Calculated properties

crystal & space group & case & experiment & theory & remark & net magnetic moment μ [Bohr magnetons per atom] \\
\hline
tetragonal FeTe & P4/nmm, #129 & - & - & rev-vdW-DF2 & - & 0.98 \\
RhNi & P$\bar{6}$m2, #187 & - & - & WC & - & 0.75 \\
CoPd & R-3m & (11-20) surface, 6.7 Å film & - & PBE & - & 1.11 \\
NiFe & R$\bar{3}$m, #166 & - & Fe0.5Ni0.5 (alloy, Fm-3m): saturation moment per atom = 1.65 μB (magnetisation) & PBE & - & 1.58 \\
Fe$_{2}$CoPt$_{2}$Ni$_{3}$ & C2/m, #12 & - & - & PBE & - & 1.27 \\
LaCrGe$_{3}$ & P6$_{3}$/mmc, #194 & - & saturation moment per atom = 0.25 μB (hexagonal) & r2SCAN & - & 0.33 \\
Y$_{4}$TiNi$_{3}$O$_{12}$ & P$\bar{1}$, #2 & - & - & PBE & - & 0.20 \\
PtNi2 & Immm & (100) surface, 4.0 Å film & - & PBE & - & 0.69 \\
GdPd$_{3}$(111) slab & Pm$\bar{3}$m, #221 & film thickness 9.4 Å & - & PBEsol & - & 1.77 \\
TiCrSe$_{2}$(10$\bar{1}$0) slab & P$\bar{3}$m1, #164 & film thickness 9.5 Å & - & PBE & - & 1.03 \\
L12 Pd$_{3}$Fe & Pm$\bar{3}$m, #221 & - & saturation moment per atom = 1 μB (Cu3Au type, approximate value) & PBE & - & 1.08 \\
NiPt(11$\bar{2}$0) slab & R$\bar{3}$m, #166 & film thickness 9.4 Å & - & LDA & - & 0.54 \\
Ce$_{2}$O$_{3}$ & - & (0001) surface slab, ~12 Å thick, outermost O replaced by S & - & r2SCAN & - & 0.40 \\
FeCo$_{2}$(0001) slab & P$\bar{3}$m1, #164 & film thickness 18.2 Å & - & PBE & - & 1.93 \\
CaCo$_{2}$As$_{2}$ & - & (101) surface slab, thickness t ≈ 11 Å (ordered-cell indices), Sb substitution at the outermost As sites & - & PBE & doubtful: the cell isn't fully relaxed & 0.20 \\
Fe2CoNi & I4/mmm & (100) surface, 5.5 Å film & - & PBE & - & 2.03 \\